How well do first-principles methods describe TcH3C2O2Cl2 (P-1)?

### Volume
| source | value | notes |
|---|---|---|
| r2SCAN+rVV10 | 13.37 Å³/atom | calculated |
| experiment | 13.77 Å³/atom | 100 K, diffraction |